First-principles data

TASK predicts that Sr3S2Te (P-3m1) (on the lattice of Ba3S2Te) has a calculated minimum direct band gap of 3.975 eV.
LDA gives Cu2AlBSe4 (I-4, No. 82) a calculated minimum direct band gap of 1.474 eV.
HSE06 gives BiTeF (P63mc) a calculated minimum direct band gap of 1.984 eV.
HSEsol gives Cu3As (Pm-3m) a calculated minimum direct band gap of 1.528 eV.
HSE06 gives RbY2TlSe4 (P-6m2, No. 187) a calculated minimum direct band gap of 3.378 eV.
HSE06 predicts that Y3Sc2Al2N7 (I4/mmm, No. 139) has a calculated minimum direct band gap of 1.132 eV.
CAM-B3LYP gives ScInW2O8 (P-3m1, No. 164) (at 6 GPa) a calculated minimum direct band gap of 6.500 eV.
rev-vdW-DF2 gives Cu2S3 (Fdd2, No. 43) a calculated minimum direct band gap of 0.719 eV.
PBEsol predicts that CsAgHgSe2 (I-4m2) has a calculated minimum direct band gap of 0.218 eV.
HSE06 predicts that enargite Cu3AsS4 (+0.5% biaxial strain in the (100) plane) (remark: doubtful: the result may owe much to the strain of another method's geometry) has a calculated minimum direct band gap of 0.961 eV. In experiments on unstrained Cu3AsS4 (Pmn21), the smallest direct gap is 1.44 eV (optical and photocurrent spectra).
r2SCAN+rVV10 predicts that Al6Si5 (R-3c, No. 167) has a calculated minimum direct band gap of 1.103 eV.
N12-SX gives CsKLiP (R3m) a calculated minimum direct band gap of 0.190 eV.
HSE06 gives Cu2SiS3 (Cmc21) (+1% uniaxial strain along [100]) a calculated minimum direct band gap of 2.765 eV, an energy difference ΔE with respect to the unstrained lattice of 0.531 meV/atom and a tension-positive uniaxial stress of 0.942 GPa. Measurements on unstrained Cu2SiS3 (Cc) find a band gap of 2.56 eV (powder).
HSE06 gives PbGe3O8 (Cmmm, No. 65) a calculated minimum direct band gap of 2.145 eV.
HISS predicts that Be4SO3 (Amm2, No. 38) (+2% biaxial strain in the (001) plane) has a calculated minimum direct band gap of 5.054 eV.
r2SCAN+D3(BJ) predicts that trirutile zinc tantalate (+1.5% uniaxial strain along [001]) has a calculated minimum direct band gap of 3.366 eV. Experiment gives unstrained ZnTa2O6 (Pbcn) a band gap of 4.36 eV.
DSH predicts that PbZn3SSe3 (P3m1) (on the lattice of CdZn3SSe3) has a calculated minimum direct band gap of 2.507 eV.
HISS predicts that Ba3Hf2ZrO9 (P-3m1, No. 164) has a calculated minimum direct band gap of 6.040 eV.
HSE06 gives Al2PSb (P3m1, No. 156) a calculated minimum direct band gap of 0.933 eV.
r2SCAN gives In3Al2P4Sb (Imm2, No. 44) a calculated minimum direct band gap of 1.019 eV.
r2SCAN0 predicts that MgSbS2Br (C2/m, No. 12) has a calculated minimum direct band gap of 3.449 eV.
DD-r2SCANH predicts that InAlP2 (P3m1, No. 156) (at 1 GPa) has a calculated minimum direct band gap of 2.667 eV. As measured, Al0.5In0.5P (alloy, F-43m) has a smallest direct gap of 2.61 eV (film, 6e+17 carriers per cm³, p-type cladding layer in laser structure, photoreflectance).
LC-ωPBE gives Ba2LaNbO6 (C2/m, No. 12) (+2% uniaxial strain along [100]) a calculated minimum direct band gap of 10.11 eV, an energy difference ΔE with respect to the unstrained lattice of 3.193 meV/atom and a tension-positive uniaxial stress of 3.158 GPa.
r2SCAN predicts that SrCa3Sn2O8 (Pm, No. 6) has a calculated minimum direct band gap of 3.433 eV.
TASK predicts that Cs2KZrOH5 (I4mm, No. 107) (-1% uniaxial strain along [100]) has a calculated minimum direct band gap of 3.796 eV.
evGW@r2SCAN gives YHBrI (P6_3mc, No. 186) a calculated minimum direct band gap of 5.645 eV.
HISS predicts that BaMg2SeS2 (Immm, No. 71) (+3% uniaxial strain along [001]) has a calculated minimum direct band gap of 3.059 eV.
HSE06 gives Mg2Cd2SSe3 (P3m1, No. 156) (+2% biaxial strain in the (11-20) plane) a calculated minimum direct band gap of 2.075 eV.
r2SCAN gives GaAlN2 (Pmc2_1, No. 26) (-2% biaxial strain in the (001) plane) a calculated minimum direct band gap of 3.660 eV.
HISS predicts that CuYTe2 (I-42d, No. 122) has a calculated minimum direct band gap of 2.482 eV.
HSE06 gives Ba2SrAl2O6 (C2/m, No. 12) a calculated minimum direct band gap of 4.272 eV.
LDA gives zinc-blende aluminium nitride a calculated minimum direct band gap of 4.371 eV. Experimentally, AlN (F-43m) has a smallest direct gap of 5.93 eV (film, spectroscopic ellipsometry).